Computed values

Measurements on Se2W (P63/mmc) find a refractive index of 3.99 (at 1550 nm, in the basal plane, spectroscopic ellipsometry) and a refractive index of 4.5. We ran r²SCAN and r²SCAN+rVV10 on 3R-Se2W and found that its ordinary refractive index is 3.802 and its n (E ∥ c) is 2.513.
When tetragonal Bi2ClO4Y (#123) is calculated with r²SCAN + spin-orbit coupling, the intrinsic electrical conductivity in the a direction divided by the relaxation time at 900 K is 0.00027 ×10¹⁸ per Ω m s and the σ_cc/τ at zero doping and T = 900 K is 0.00015 ×10¹⁸ per Ω m s.